{"formula": "SmSF", "sg": "P4/nmm", "xc": "r2SCAN shifted to the HSE06 gap", "refractive index in the long-wavelength limit": 2.31, "clamped-ion dielectric permittivity ε(∞)": 5.35, "index of refraction at 589 nm": 2.43, "zero-frequency electronic birefringence Δn(0)": 0.178, "birefringence value (Δn) at λ = 589 nm": 0.236, "absorption threshold for vertical transitions at α = 1 μm⁻¹ [eV]": 2.60}
{"formula": "cesium thallium zinc fluoride (CsTl2ZnF5)", "sg": "#140", "xc": "r2SCAN shifted to the HSE06 gap", "refractive index in the long-wavelength limit": 1.75, "clamped-ion dielectric permittivity ε(∞)": 3.07, "index of refraction at 589 nm": 1.79, "zero-frequency electronic birefringence Δn(0)": 0.025, "birefringence value (Δn) at λ = 589 nm": 0.031, "Abbe number V_d": 30}
{"formula": "Ba2 Cu1 F14 Mg1 Mo2", "sg": "#15", "xc": "r2SCAN+U shifted to the HSE06 gap", "refractive index in the long-wavelength limit": 1.60, "clamped-ion dielectric permittivity ε(∞)": 2.57, "index of refraction at 589 nm": 1.68, "zero-frequency electronic birefringence Δn(0)": 0.031, "birefringence value (Δn) at λ = 589 nm": 0.111, "absorption threshold for vertical transitions at α = 1 μm⁻¹ [eV]": 2.39}
{"formula": "NiGa(BO3)2", "sg": "P-1", "xc": "r2SCAN+U shifted to the HSE06 gap", "refractive index in the long-wavelength limit": 2.22, "clamped-ion dielectric permittivity ε(∞)": 4.94, "index of refraction at 589 nm": 2.62, "zero-frequency electronic birefringence Δn(0)": 0.583, "birefringence value (Δn) at λ = 589 nm": 0.971, "absorption threshold for vertical transitions at α = 1 μm⁻¹ [eV]": 2.20}
{"formula": "C10H8F5O4Re", "sg": "P-1", "xc": "r2SCAN+rVV10 shifted to the HSE06 gap", "refractive index in the long-wavelength limit": 1.80, "clamped-ion dielectric permittivity ε(∞)": 3.25, "index of refraction at 589 nm": 1.86, "zero-frequency electronic birefringence Δn(0)": 0.209, "birefringence value (Δn) at λ = 589 nm": 0.246, "Abbe number V_d": 18}
{"formula": "zirconium titanium oxide (ZrTi2O6)", "sg": "#8", "xc": "r2SCAN shifted to the HSE06 gap", "refractive index in the long-wavelength limit": 2.20, "clamped-ion dielectric permittivity ε(∞)": 4.84, "index of refraction at 589 nm": 2.26, "zero-frequency electronic birefringence Δn(0)": 0.068, "birefringence value (Δn) at λ = 589 nm": 0.077, "Abbe number V_d": 27}
{"formula": "C13H13F2IN2", "sg": "#2", "xc": "r2SCAN+rVV10 shifted to the HSE06 gap", "refractive index in the long-wavelength limit": 1.80, "clamped-ion dielectric permittivity ε(∞)": 3.24, "index of refraction at 589 nm": 1.85, "zero-frequency electronic birefringence Δn(0)": 0.384, "birefringence value (Δn) at λ = 589 nm": 0.437, "Abbe number V_d": 22}
{"formula": "C2 Cd1 Hg1 O6", "sg": "#15", "xc": "r2SCAN shifted to the HSE06 gap", "refractive index in the long-wavelength limit": 1.82, "clamped-ion dielectric permittivity ε(∞)": 3.32, "index of refraction at 589 nm": 1.86, "zero-frequency electronic birefringence Δn(0)": 0.257, "birefringence value (Δn) at λ = 589 nm": 0.278, "Abbe number V_d": 32}
{"formula": "LaSiAs3", "sg": "Pna21", "xc": "r2SCAN shifted to the HSE06 gap", "refractive index in the long-wavelength limit": 3.51, "clamped-ion dielectric permittivity ε(∞)": 12.3, "index of refraction at 589 nm": 4.04, "zero-frequency electronic birefringence Δn(0)": 0.188, "birefringence value (Δn) at λ = 589 nm": 0.199, "absorption threshold for vertical transitions at α = 1 μm⁻¹ [eV]": 1.20}
{"formula": "C13H8CuN7S", "sg": "#11", "xc": "r2SCAN+rVV10 shifted to the HSE06 gap", "refractive index in the long-wavelength limit": 2.21, "clamped-ion dielectric permittivity ε(∞)": 4.90, "index of refraction at 589 nm": 1.99, "zero-frequency electronic birefringence Δn(0)": 0.309, "birefringence value (Δn) at λ = 589 nm": 0.956, "absorption threshold for vertical transitions at α = 1 μm⁻¹ [eV]": 1.42}
{"formula": "Ba2ZnSbP", "sg": "P21/m", "xc": "r2SCAN+rVV10 shifted to the HSE06 gap", "refractive index in the long-wavelength limit": 3.04, "clamped-ion dielectric permittivity ε(∞)": 9.22, "index of refraction at 589 nm": 3.69, "zero-frequency electronic birefringence Δn(0)": 0.551, "birefringence value (Δn) at λ = 589 nm": 0.873, "absorption threshold for vertical transitions at α = 1 μm⁻¹ [eV]": 1.41}
{"formula": "germanium dioxide", "sg": "#46", "xc": "r2SCAN shifted to the HSE06 gap", "refractive index in the long-wavelength limit": 1.51, "clamped-ion dielectric permittivity ε(∞)": 2.28, "index of refraction at 589 nm": 1.52, "zero-frequency electronic birefringence Δn(0)": 0.015, "birefringence value (Δn) at λ = 589 nm": 0.016, "Abbe number V_d": 50, "measured": "GeO2 (P42/mnm): electronic permittivity = 4.4 (along c); GeO2 (amorphous): refractive index = 1.608 (at 589 nm, 293 K); GeO2 (hexagonal, P3121): size of the birefringence = 0.04"}
{"formula": "C1 Er2 F2", "sg": "#164", "xc": "r2SCAN shifted to the HSE06 gap", "refractive index in the long-wavelength limit": 2.45, "clamped-ion dielectric permittivity ε(∞)": 6.02, "index of refraction at 589 nm": 2.94, "zero-frequency electronic birefringence Δn(0)": 0.248, "birefringence value (Δn) at λ = 589 nm": 0.692, "absorption threshold for vertical transitions at α = 1 μm⁻¹ [eV]": 2.20}
{"formula": "cesium mercury fluoride (Cs2Hg3F8)", "sg": "#12", "xc": "r2SCAN shifted to the HSE06 gap", "refractive index in the long-wavelength limit": 1.56, "clamped-ion dielectric permittivity ε(∞)": 2.42, "index of refraction at 589 nm": 1.58, "zero-frequency electronic birefringence Δn(0)": 0.028, "birefringence value (Δn) at λ = 589 nm": 0.032, "Abbe number V_d": 41}
{"formula": "potassium gadolinium oxide (KGdO2)", "sg": "#194", "xc": "r2SCAN shifted to the HSE06 gap", "refractive index in the long-wavelength limit": 1.84, "clamped-ion dielectric permittivity ε(∞)": 3.40, "index of refraction at 589 nm": 1.88, "zero-frequency electronic birefringence Δn(0)": 0.084, "birefringence value (Δn) at λ = 589 nm": 0.092, "Abbe number V_d": 39}
{"formula": "Ba4Ag4Si2Te9", "sg": "Pbam", "xc": "r2SCAN+rVV10 shifted to the HSE06 gap", "refractive index in the long-wavelength limit": 2.94, "clamped-ion dielectric permittivity ε(∞)": 8.62, "index of refraction at 589 nm": 3.54, "zero-frequency electronic birefringence Δn(0)": 0.090, "birefringence value (Δn) at λ = 589 nm": 0.149, "absorption threshold for vertical transitions at α = 1 μm⁻¹ [eV]": 1.63}
{"formula": "chalcopyrite beryllium silicon nitride", "xc": "r2SCAN shifted to the HSE06 gap", "refractive index in the long-wavelength limit": 2.03, "clamped-ion dielectric permittivity ε(∞)": 4.12, "index of refraction at 589 nm": 2.06, "zero-frequency electronic birefringence Δn(0)": 0.001, "birefringence value (Δn) at λ = 589 nm": 0.001, "Abbe number V_d": 57}
{"formula": "As1 Br4 Ca8 P3", "sg": "#166", "xc": "r2SCAN+rVV10 shifted to the HSE06 gap", "refractive index in the long-wavelength limit": 2.31, "clamped-ion dielectric permittivity ε(∞)": 5.34, "index of refraction at 589 nm": 2.54, "zero-frequency electronic birefringence Δn(0)": 0.041, "birefringence value (Δn) at λ = 589 nm": 0.116, "absorption threshold for vertical transitions at α = 1 μm⁻¹ [eV]": 2.56}
{"formula": "C20H40Cl2CoN8O6", "sg": "#2", "xc": "r2SCAN+rVV10 shifted to the HSE06 gap", "refractive index in the long-wavelength limit": 1.57, "clamped-ion dielectric permittivity ε(∞)": 2.45, "index of refraction at 589 nm": 1.58, "zero-frequency electronic birefringence Δn(0)": 0.079, "birefringence value (Δn) at λ = 589 nm": 0.082, "Abbe number V_d": 66}
{"formula": "C14H8O3", "sg": "#15", "xc": "r2SCAN+rVV10 shifted to the HSE06 gap", "refractive index in the long-wavelength limit": 1.97, "clamped-ion dielectric permittivity ε(∞)": 3.88, "index of refraction at 589 nm": 2.12, "zero-frequency electronic birefringence Δn(0)": 0.651, "birefringence value (Δn) at λ = 589 nm": 0.900, "Abbe number V_d": 5.7}
{"formula": "C16H16ClNO3S", "sg": "P21", "xc": "r2SCAN+rVV10 shifted to the HSE06 gap", "refractive index in the long-wavelength limit": 1.73, "clamped-ion dielectric permittivity ε(∞)": 3.01, "index of refraction at 589 nm": 1.77, "zero-frequency electronic birefringence Δn(0)": 0.174, "birefringence value (Δn) at λ = 589 nm": 0.193, "Abbe number V_d": 29}
{"formula": "rubidium lithium yttrium chloride (RbLi2YCl6)", "sg": "#148", "xc": "r2SCAN+rVV10 shifted to the HSE06 gap", "refractive index in the long-wavelength limit": 1.61, "clamped-ion dielectric permittivity ε(∞)": 2.59, "index of refraction at 589 nm": 1.63, "zero-frequency electronic birefringence Δn(0)": 0.011, "birefringence value (Δn) at λ = 589 nm": 0.012, "Abbe number V_d": 45}
{"formula": "Cs2CoTeO6", "sg": "C2/m", "xc": "r2SCAN+U shifted to the HSE06 gap", "refractive index in the long-wavelength limit": 1.92, "clamped-ion dielectric permittivity ε(∞)": 3.68, "index of refraction at 589 nm": 2.01, "zero-frequency electronic birefringence Δn(0)": 0.300, "birefringence value (Δn) at λ = 589 nm": 0.376, "Abbe number V_d": 12}
{"formula": "VO2(M2)", "sg": "C2/m", "xc": "r2SCAN+U shifted to the HSE06 gap", "refractive index in the long-wavelength limit": 2.71, "clamped-ion dielectric permittivity ε(∞)": 7.33, "index of refraction at 589 nm": 3.10, "zero-frequency electronic birefringence Δn(0)": 0.158, "birefringence value (Δn) at λ = 589 nm": 0.333, "absorption threshold for vertical transitions at α = 1 μm⁻¹ [eV]": 2.20, "measured": "VO2 (P21/c): refractive index = 2.51 (at 630 nm), electronic permittivity = 9.7"}
{"formula": "rubidium actinium titanium oxide (RbAcTiO4)", "sg": "#11", "xc": "r2SCAN shifted to the HSE06 gap", "refractive index in the long-wavelength limit": 1.72, "clamped-ion dielectric permittivity ε(∞)": 2.95, "index of refraction at 589 nm": 1.75, "zero-frequency electronic birefringence Δn(0)": 0.082, "birefringence value (Δn) at λ = 589 nm": 0.089, "Abbe number V_d": 37}
{"formula": "rubidium sodium hafnium sulfide (RbNaHfS3)", "sg": "#15", "xc": "r2SCAN+rVV10 shifted to the HSE06 gap", "refractive index in the long-wavelength limit": 2.11, "clamped-ion dielectric permittivity ε(∞)": 4.46, "index of refraction at 589 nm": 2.22, "zero-frequency electronic birefringence Δn(0)": 0.144, "birefringence value (Δn) at λ = 589 nm": 0.196, "Abbe number V_d": 12}
{"formula": "NaAlAsH", "sg": "P63mc", "xc": "r2SCAN shifted to the HSE06 gap", "refractive index in the long-wavelength limit": 2.42, "clamped-ion dielectric permittivity ε(∞)": 5.86, "index of refraction at 589 nm": 2.61, "zero-frequency electronic birefringence Δn(0)": 0.301, "birefringence value (Δn) at λ = 589 nm": 0.383, "Abbe number V_d": 10}
{"formula": "Ba1 S4 Si1 Sr1", "sg": "#11", "xc": "r2SCAN+rVV10 shifted to the HSE06 gap", "refractive index in the long-wavelength limit": 2.15, "clamped-ion dielectric permittivity ε(∞)": 4.62, "index of refraction at 589 nm": 2.22, "zero-frequency electronic birefringence Δn(0)": 0.045, "birefringence value (Δn) at λ = 589 nm": 0.049, "Abbe number V_d": 23}
{"formula": "At1 F2 Na1 O2", "sg": "#63", "xc": "r2SCAN shifted to the HSE06 gap with spin–orbit coupling", "refractive index in the long-wavelength limit": 1.81, "clamped-ion dielectric permittivity ε(∞)": 3.26, "index of refraction at 589 nm": 1.85, "zero-frequency electronic birefringence Δn(0)": 0.284, "birefringence value (Δn) at λ = 589 nm": 0.324, "Abbe number V_d": 25}
{"formula": "sodium lanthanum titanium sulfide (Na3La2TiS6)", "sg": "#12", "xc": "r2SCAN shifted to the HSE06 gap", "refractive index in the long-wavelength limit": 2.19, "clamped-ion dielectric permittivity ε(∞)": 4.80, "index of refraction at 589 nm": 2.29, "zero-frequency electronic birefringence Δn(0)": 0.159, "birefringence value (Δn) at λ = 589 nm": 0.197, "absorption threshold for vertical transitions at α = 1 μm⁻¹ [eV]": 3.16}
{"formula": "Br1 H2 N3 Sr6", "sg": "#164", "xc": "r2SCAN shifted to the HSE06 gap", "refractive index in the long-wavelength limit": 2.16, "clamped-ion dielectric permittivity ε(∞)": 4.68, "index of refraction at 589 nm": 2.32, "zero-frequency electronic birefringence Δn(0)": 0.048, "birefringence value (Δn) at λ = 589 nm": 0.076, "Abbe number V_d": 8.4}
{"formula": "Br2 Cl1 Gd1", "sg": "#12", "xc": "r2SCAN+rVV10 shifted to the HSE06 gap", "refractive index in the long-wavelength limit": 1.78, "clamped-ion dielectric permittivity ε(∞)": 3.17, "index of refraction at 589 nm": 1.81, "zero-frequency electronic birefringence Δn(0)": 0.049, "birefringence value (Δn) at λ = 589 nm": 0.054, "Abbe number V_d": 36}